r²SCAN+D3(BJ) gives In2Ga2Se3Te3 (P2/m) a mean atomic volume of 26.9 Å³/atom. MACE-MPA-0 (machine-learned potential) predicts that AgHF2 (P63/mmc) has a mean atomic volume of 15.2 Å³/atom. Measurements on SrAgBi (P63/mmc) find a volume of 29.10 Å³/atom (diffraction). PET-MAD-S 1.6 (machine-learned potential) predicts that SrAgBi (P-6m2) has a mean atomic volume of 30.7 Å³/atom. HSE predicts that VRu3 (Pm-3m) has a mean atomic volume of 13.2 Å³/atom. BEEF-vdW gives Ni4AuAgIn6 (P2/m) a mean atomic volume of 20.1 Å³/atom. r²SCAN gives Mn3Pt5 (P4/mmm) (remark: not the ground state) a mean atomic volume of 15.0 Å³/atom. HSE gives BaNa2GeSSe3 (P1) a mean atomic volume of 27.5 Å³/atom. GGA-PBEsol gives Ta2NbMo3 (I4/mmm) (-0.75% (001) biaxial strain) a mean atomic volume of 16.2 Å³/atom. GGA-PBEsol gives Pb3Se4 (Pbam) a mean atomic volume of 27.9 Å³/atom. r²SCAN gives Pb4STe3 (R-3m) (-1.5% biaxial strain in the (0001) plane) a mean atomic volume of 32.2 Å³/atom. EAM (force field) predicts that TiPd2Ag4 (C2/m) (remark: doubtful: it relaxed to a cell whose proportions differ from the given one's by over 8%) has a mean atomic volume of 16.5 Å³/atom. When unstrained BaCu2Se2 (Pnma) is measured, the volume is 21.75 Å³/atom (diffraction). CHGNet 0.3.0 (machine-learned potential) gives BaCu2Se2 (Pnma) (+1.5% biaxial strain in the (001) plane) a mean atomic volume of 22.5 Å³/atom. PET-OMat-S (machine-learned potential) predicts that Ir8Ge (I4/mmm) (+1% biaxial strain in the (110) plane) has a mean atomic volume of 14.7 Å³/atom. PET-OMat-S (machine-learned potential) predicts that MgZnIn4Se8 (R3m) has a mean atomic volume of 26.5 Å³/atom. r²SCAN predicts that PtCd15 (P-6m2) has a mean atomic volume of 20.5 Å³/atom. r²SCAN predicts that IrNi5 (P-62m) (at a pressure of 8 GPa) has a mean atomic volume of 10.9 Å³/atom.